First-principles data

HfWO4 in No. 7, +3% [001] uniaxial strain by GGA-PBEsol => maximum distance from W to its first-shell neighbors 2.184 Å
BiSb3S2Te4 in R3m, +1.2% biaxial strain in the (001) plane by PBE+D3(BJ) => out-of-plane strain normal to (001) -1.375 %
Fe2PtPd3Ni2 in No. 38 by EAM (force field) => B_0 164 GPa
VSnSSe3 in P3m1, on the lattice of VPtSSe3 by LDA => computed electronic band gap 0.00 eV
ordered Cd0.5Zn0.5S in No. 156, (11-20) in-plane biaxial strain of -2% by GGA-PBEsol (remark: without LO-TO splitting) => highest Γ-point phonon frequency 336 cm-1
Pt3Cd3In2 in No. 25 by GGA-PBE => density of states within about 0.2 eV of the Fermi energy 0.425 states/eV per atom
PbV3Ge4 in Amm2 by SevenNet-0 (machine-learned potential) (remark: doubtful: it relaxed to a cell whose proportions differ from the given one's by over 8%) => lowest ω_opt(Γ) (< 0 if imaginary) -68.91 cm-1
Ag7In3 in No. 156 by LDA (VWN) => density of states within about 0.2 eV of the Fermi energy 0.335 states/eV per atom
ZnIn2SiO6 in No. 148, (0001) in-plane biaxial strain of +3% by GGA-PBEsol (remark: doubtful) => harmonic mean of the directional hole effective masses 1.394 m_e
ordered Sn0.25Si0.25Ge0.5 in No. 25 by r²SCAN (remark: doubtful: it includes the strain energy of another functional's geometry) => ΔH_f 0.43 eV per atom
Ga2Al5As7 in No. 5, C2 site ordering, fraction of unlike pairs = 48% by GFN1-xTB (tight binding) (remark: without LO-TO splitting) => highest Γ-point phonon frequency 347 cm-1
Pt2AuAg in No. 12 by GGA-PBEsol => density of states within about 0.2 eV of the Fermi energy 0.490 states/eV per atom
Ni2CuSn in No. 38, +1.12% shear, axes [010] and [001] by r²SCAN => density of states within about 0.2 eV of the Fermi energy 0.577 states/eV per atom, strain energy E_s 0.265 meV atom⁻¹, σ_shear 0.607 GPa
Ba2AgSb in No. 225, +2.25% shear, axes [110] and [001] by GGA-PBE => lowest ω_opt(Γ) (< 0 if imaginary) 52.06 cm-1
magnesium telluride (MgTe) in No. 194, at 2 GPa by PET-OMAD-S (machine-learned potential) => cell volume per atom 29.8 A^3/atom [measured: MgTe (P63mc) at ambient pressure: volume 33.00 Å³/atom (diffraction)]
C54 titanium disilicide, +2% [001] uniaxial strain by LDA => density of states within about 0.2 eV of the Fermi energy 0.378 states/eV per atom
cubic perovskite barium titanate, (001) in-plane biaxial strain of -1.5% by optB88-vdW => cell volume per atom 12.8 A^3/atom [measured: unstrained BaTiO3 (Pm-3m): volume 12.87 Å³/atom (diffraction)]
Cr3Mn3Zn2C2 in No. 99 by GGA-PBE => cell volume per atom 11.6 A^3/atom
copper(I) iodide (CuI), two-dimensional crystal by GGA-PBE => unit-cell parameter a 4.119 Å, mean nearest-neighbour (NN) spacing 2.679 Å, thickness between the outermost atoms 3.427 Å, minimum first-shell coordination distance d_min of I 2.679 Å, maximum distance from I to its first-shell neighbors 2.679 Å
Zn3S2Se in No. 21 by PBE+D3(BJ) => ΔH_f -0.64 eV per atom
zincblende chromium(II) selenide by GGA-PBEsol => ΔH_f -0.01 eV per atom
GeScSb3Te7 in No. 156 by rev-vdW-DF2 => computed smallest direct gap 0.450 eV
Ru2CoNi in P4/mmm, on the lattice of Fe2CoNi by rSCAN (remark: doubtful) => mean Fermi velocity ⟨v_F⟩ 4.520 10⁵ m/s
Ti2CN in No. 59, -0.8% [010] uniaxial strain by GFN1-xTB (tight binding) => cell volume per atom 9.5 A^3/atom